Simulation summary

Calculations on a silver-for-sodium substitution in hexagonal Au3LiNa2 [P63/mmc, hexagonal] (sublattice concentration 1/12) with DFT-r2SCAN yield a N(E) within ~0.4 eV of E_F of 0.240 states/eV per atom.
With DFT-PBEsol, we obtain for the cubic AlAuCuMn (110) surface [F-43m, cubic] (6.5 Å thick layer) a ⟨d_NN⟩ of 2.603 angstrom, a geometric slab thickness excluding atomic radii of 4.530 angstrom and a minimum interatomic distance of 2.576 angstrom.
Calculations on a nanosheet of monoclinic BiBr6Rh [C2, monoclinic] (number of layers: 2) with rVV10 yield a cleaving energy of 0.26 J/m².
With DFT-r2SCAN, we obtain for the tetragonal PtV2 (101) surface [I4/mmm, tetragonal] (12.9 Å thick layer) a calculated band gap of 0.00 eV.
Calculations on orthorhombic Hg2SeTe [Pmn21, orthorhombic] with DFT-PBEsol yield a volume of 31.7 Å^3/atom.
Calculations on a tungsten-for-copper substitution in hexagonal Cu3Sn [P63/mmc, hexagonal] (sublattice concentration 1/18) with DFT-HSE06 (remark: doubtful) yield a substitution energy E_sub of 2.56 eV.
With DFT-PBEsol, we obtain for neutral rubidium on the calcium site in tetragonal Bi2CaMgRb2 [P-4m2, tetragonal] (24 atoms per supercell) a calculated widest band gap in the vicinity of the Fermi level of 0.269 eV and a calculated E_gap (HOMO-LUMO) of 0.000 eV.
With DD-RSH-CAM, we obtain for an aluminum-for-zinc substitution in orthorhombic MgS2Zn [Pmn21, orthorhombic] (sublattice concentration 1/16) (remark: doubtful) a net μ_spin per cell of 1 μB.
With HSE06+D3(BJ), we obtain for a nanosheet of monoclinic S2Se4Sn2V [Cm, monoclinic] (1L) a magnetic moment of 0.11 Bohr magnetons per atom.
Calculations on monoclinic Ag3Au2Pd2 [C2/m, monoclinic] with EAM (force field) yield an incompressibility of 148 GPa.
Calculations on rhombohedral BaFe2O8P2 [R-3, rhombohedral] with r2SCAN+rVV10 yield a maximum local spin moment of 3.586 μB. Measurements on it find an ordered moment of 5 μB (for Fe, powder neutron diffraction).
With mTASK, we obtain for a sheet of InSbS [C2/m] (4 layers) an electron affinity (EA) of 2.92 eV.
With rigid-ion Morse (force field), we obtain for the orthorhombic O8SiTi2Zr (100) surface [Cmmm, orthorhombic] (9.5 Å thick layer) a specific surface energy of 1.65 J/m².
With vdW-DF3-opt2, we obtain for Al substituting for Zn (next to 4 S) in Mg2Zn2S3Se [R3m] (1 in 8) a calculated widest band gap in the vicinity of the Fermi level of 1.642 eV and a calculated E_gap (HOMO-LUMO) of 0.000 eV.
With rVV10, we obtain for Na3TeH [Pm-3m] a volume of 21.3 Å^3/atom.
Calculations on triclinic Bi2Br5I [P1, triclinic] with r2SCAN+D3(BJ) yield a modulus of rigidity (Hill average) of 5.52 GPa, a VRH Young's modulus of 14.09 GPa, a mixing enthalpy with respect to R-3 BiBr3 and R-3 BiI3 of 3.027 meV/atom and a Hill-averaged Poisson ratio of 0.277.
Calculations on trigonal CaMgO8S2 [P-3m1, trigonal] with DFT-PBEsol yield a conduction-band effective mass of 0.65 m_0.
With DFT-r2SCAN, we obtain for triclinic MoV12W [P-1, triclinic] a ρ of 7.745 g/cm³, a ⟨d_NN⟩ of 2.573 angstrom, a cell length a of 4.990 angstrom, a unit-cell parameter b of 6.567 angstrom, a length of lattice vector c of 6.576 angstrom and an average distance d_avg from Mo to the 8 nearest atoms of 2.595 angstrom.
With DFT-PBEsol, we obtain for the tetragonal CoFePt (110) surface [I4mm, tetragonal] (9.5 Å thick layer) a ⟨d_NN⟩ of 2.427 angstrom, a geometric slab thickness excluding atomic radii of 7.592 angstrom and a minimum interatomic distance of 2.307 angstrom.
With DFT-HSE06, we obtain for a lead-for-magnesium substitution in tetragonal CuGa2LaMg [I-4m2, tetragonal] (sublattice concentration 1/5) a substitution energy E_sub of -0.05 eV.
Calculations on the neutral antimony vacancy in orthorhombic As4La5Sb [Immm, orthorhombic] (50 atoms per supercell) with DFT-HSE06 yield a N(E) within ~0.4 eV of E_F of 0.173 states/eV per atom.
With DFT (LDA), we obtain for a (110) slab of Ru2SiW (slab thickness of about 8 Å, indexed in the ordered cell, Ru atoms nearest the surface replaced with Ni) (remark: doubtful) a N(E) within ~0.2 eV of E_F of 0.611 states/eV per atom.
Calculations on monoclinic Br4ORbV [C2, monoclinic] with HSE06+D3 (remark: doubtful: it relaxed to a cell whose proportions differ from the given one's by over 8%) yield a calculated widest band gap in the vicinity of the Fermi level of 1.953 eV and a calculated E_gap (HOMO-LUMO) of 1.953 eV.
With DFT-PBEsol, we obtain for the neutral nitrogen vacancy (site 1 of 5) in monoclinic CHf5N5Ti [Pm, monoclinic] (pure-element reservoirs, 24-atom supercell) a defect formation enthalpy ΔH_f of 3.21 eV.
Calculations on a (11-20) slab of Mg2Pd3Sb (slab thickness of about 9 Å, indexed in the ordered cell, Mg atoms nearest the surface replaced with Ca) with DFT-HSE06 yield a vacuum work function of 2.84 eV.
Calculations on the (010) surface of CdHg2SeTe2 [Cmc21] (11.7 Å film) with vdW-DF2 yield an ionization potential (IP) of 5.38 eV.
Calculations on trigonal As3Ga4In2Sb3 [P31m, trigonal] with r2SCAN+SOC (remark: doubtful: it includes the strain energy of another functional's geometry) yield an enthalpy of formation of -0.31 eV atom⁻¹.
Calculations on the monoclinic AgS2Sb (001) surface [P2/c, monoclinic] (5.4 Å thick layer) with SCAN yield an electron affinity (EA) of 4.26 eV.
Calculations on the neutral arsenic vacancy (site 1 of 6) in monoclinic Al2As3Ga [Pm, monoclinic] (24 atoms per supercell) with DFT-r2SCAN (remark: doubtful) yield a net μ_spin per cell of 0.258 μB and a maximum local spin moment of 0.038 μB.
Calculations on a nickel-for-ruthenium substitution (next to 6 Ru and 8 Ti) in tetragonal Ru3ScTi2 [P4/mmm, tetragonal] (sublattice concentration 1/12) with r2SCAN+rVV10 yield a N(E) within ~0.4 eV of E_F of 0.339 states/eV per atom.
With DFT-PBEsol, we obtain for the rhombohedral Pb4Se4SnTe (11-20) surface [R-3m, rhombohedral] (6.5 Å thick layer) a specific surface energy of 0.54 J/m².
Calculations on neutral antimony on the indium site in tetragonal Al5In2Sb7 [I-4m2, tetragonal] (28 atoms per supercell) with DFT-r2SCAN yield a mean outward displacement of first-shell atoms from the defect site of 0.148 angstrom and a maximum change in position of a host atom of 0.155 angstrom.